DFT results

OsSe2 [Pnnm] by DFT (PBEsol) => enthalpy of formation -0.23 eV/atom; vs observed: OsSe2 (Pa-3): formation enthalpy = -0.4149 eV/atom (298.15 K)
TiSiC2 [P3m1] by DFT (PBE) => enthalpy of formation -0.14 eV/atom
Na2H2OSe [Pm] by DFT (LDA) => enthalpy of formation -1.01 eV/atom
Al2Sc3N5 [I4/mmm] by DFT (LDA) => enthalpy of formation -1.90 eV/atom
Fe2RuScO6 [R3] by DFT (PBEsol) => enthalpy of formation -1.84 eV/atom
Co2Pd [I4/mcm] by DFT (PBEsol) => enthalpy of formation 0.48 eV/atom
TaAg2SbO6 [R-3] by DFT (PBE) => enthalpy of formation -1.46 eV/atom
In2AlAs3 [P3m1] by rSCAN (remark: doubtful: it includes the strain energy of another functional's geometry) => enthalpy of formation -0.45 eV/atom
SiSn [P63mc] by LDA+SOC (remark: doubtful: it includes the strain energy of another functional's geometry) => enthalpy of formation 0.17 eV/atom
VTaCN [P3m1] by DFT (LDA) => enthalpy of formation -0.85 eV/atom
Hf2SiN4 [Imma] by MACE-MPA-0 (machine-learned potential) => enthalpy of formation -1.24 eV/atom
ZnCd2S2Se [P3m1] by MS2 (remark: doubtful: it includes the strain energy of another functional's geometry) => enthalpy of formation -0.63 eV/atom
Pd2PtFe9 [P4/mmm] by DFT (PBEsol) => enthalpy of formation 0.05 eV/atom
ZnMgSe2 [P3m1] by PET-OMat-S+D3(BJ) (machine-learned potential) => enthalpy of formation -0.92 eV/atom
MoWN2 [P3m1] by DFT (LDA) => enthalpy of formation -0.97 eV/atom
ZrTi2N3 [I4/mmm] by DFT (LDA) (remark: doubtful: it includes the strain energy of another functional's geometry) => enthalpy of formation -2.36 eV/atom
SnHf5N6 [C2/m] by PET-OMat-S (machine-learned potential) => enthalpy of formation -1.30 eV/atom
HgCu2 [P-3m1] by DFT (LDA) (remark: doubtful: it includes the strain energy of another functional's geometry) => enthalpy of formation 0.27 eV/atom
CoPdGeSi [Pmm2] by MS2 (remark: doubtful: it includes the strain energy of another functional's geometry) => enthalpy of formation -0.24 eV/atom
SnSi6C7 [I-4m2] by DFT (LDA) (remark: doubtful: it includes the strain energy of another functional's geometry) => enthalpy of formation -0.06 eV/atom
GaIn3S6 [R3] by DFT (PBEsol) => enthalpy of formation -0.59 eV/atom
rock salt HfN [Fm-3m] by revPBE (remark: doubtful: it includes the strain energy of another functional's geometry) => enthalpy of formation -1.74 eV/atom; vs observed: formation enthalpy = -373.6 kJ/mol, or -1.936 eV/atom (298 K, Kubaschewski thermochemical tables)
GaScN2 [R-3m] by DFT (PBE) (remark: doubtful: it includes the strain energy of another functional's geometry) => enthalpy of formation -0.92 eV/atom
Au4Co [P-1] by PET-OMat-S (machine-learned potential) => enthalpy of formation 0.14 eV/atom